Simulation summary

schreibersite (triiron phosphide); revTPSS; formation energy -0.4 eV/atom [measured: formation enthalpy = -163 kJ/mol (tetragonal)]
TlTaS3 in Pnma; SCAN; volume 24 Å³/atom [measured: volume = 22.97 Å³/atom (diffraction)]
Mg10Si3O18H4 in Pnn2, #34; revPBE+D3; isotropic shear modulus 95.5 GPa; isotropic Young's modulus 235 GPa; isotropic Poisson's ratio 0.229; elastic constant C11 270 GPa; elastic constant C12 67.3 GPa; elastic constant C13 88.5 GPa [measured: Mg10Si3O18H4 (superhydrous B, Pnnm): shear modulus = 96.99 GPa (Hill average of single-crystal elastic constants), Poisson's ratio = 0.24 (Hill average of single-crystal elastic constants)]
BGSe in Pc, #7; DFT (PBEsol); volume 26 Å³/atom [measured: volume = 26.01 Å³/atom (93 K, diffraction)]
fluorite-type Ga2Au; LAK; isotropic shear modulus 18.0 GPa; isotropic Young's modulus 49.2 GPa; isotropic Poisson's ratio 0.368; elastic constant C11 74.4 GPa; elastic constant C12 56.2 GPa; elastic constant C13 56.2 GPa
NaVSi2O6 in C2/c; BEEF-vdW; spin moment of V 1.50 μB
In2Li2SiS6 in Cc, #9; DFT (r2SCAN); formation energy -1.0 eV/atom
CdO in Fm-3m; BEEF-vdW; volume 14 Å³/atom [measured: volume = 12.94 Å³/atom (diffraction)]
BeTe in F-43m, on the r2SCAN+rVV10 structure; DFT (r2SCAN); electronic permittivity 6.90 [measured: electronic permittivity = 7 (zinc blende, 298 K, infrared reflection)]
chalcopyrite cadmium germanium arsenide; LAK; bulk modulus 55 GPa [measured: bulk modulus = 69.9 GPa (from the measured elastic constants of Hailing et al. 1982)]
AlB2-type zirconium diboride; DFT (PBE); isotropic shear modulus 231 GPa; isotropic Young's modulus 524 GPa; isotropic Poisson's ratio 0.135; elastic constant C11 562 GPa; elastic constant C12 57.2 GPa; elastic constant C13 122 GPa [measured: shear modulus = 225 GPa (ceramic), Young's modulus = 503 GPa (297 K), Poisson's ratio = 0.15 (hexagonal), C11 = 567.8 GPa (single crystal, 300 K), C12 = 56.9 GPa (single crystal, 300 K), C13 = 120.5 GPa (single crystal, 300 K)]
alunite (KAl3S2O14H6); SCAN; elastic constant C33 79.1 GPa; elastic constant C44 46.7 GPa; elastic constant C66 71.2 GPa
triniobium octabromide in R-3m, #166; r2SCAN+D4 (remark: the highest polar mode's); TO phonon at Γ 300 cm⁻¹
GaBa2Se4 in P21/c, #14; r2SCAN-L; volume 31 Å³/atom
CuSr2O2Br2 in I4/mmm, #139, using the r2SCAN-rVV10 relaxed structure; r2SCAN+rVV10 with independent particles and HSE06's gap, where absorption reaches 1 per μm (remark: by direct transitions alone, 0.68 eV above the indirect gap); theoretical optical gap 3.37 eV
In2BP3O12 in P63/m, #176; DFT (r2SCAN); volume 13 Å³/atom [measured: volume = 12.42 Å³/atom (293 K, diffraction)]
lanthanum copper oxyselenide in P4/nmm, #129; B3LYP; theoretical band gap 2.9 eV [measured: band gap = 2.8 eV (direct)]
alpha-zirconium tungstate; r2SCAN+rVV10; lattice constant a 9.185 Å [measured: a = 9.155 Å (diffraction)]
α-bismuth niobate; HSEsol; volume 14 Å³/atom [measured: volume = 13.83 Å³/atom (diffraction)]
marcasite-type iron diselenide in Pnnm, #58; r2SCAN+D3; lattice constant a 4.758 Å; lattice constant b 5.731 Å; lattice constant c 3.564 Å [measured: a = 4.8, b = 5.782, c = 3.583 Å (diffraction, on the paper's own axes)]
C15 Co2Nb in Fd-3m, #227; MACE-MPA-0 (a learned potential that was trained on PBE), at its own relaxed structure and not DFT's; volume 13 Å³/atom [measured: volume = 12.95 Å³/atom (diffraction)]
cubic rubidium manganese fluoride; r2SCAN+D3; spin moment of Mn 4.21 μB
Bi12TiO20 in I23; DFT (r2SCAN); bulk modulus 61 GPa
rutile titanium dioxide in P42/mnm, #136; DFT (r2SCAN); cohesive energy 6.76 eV per atom [measured: cohesive energy = 6.6 eV per atom (rutile)]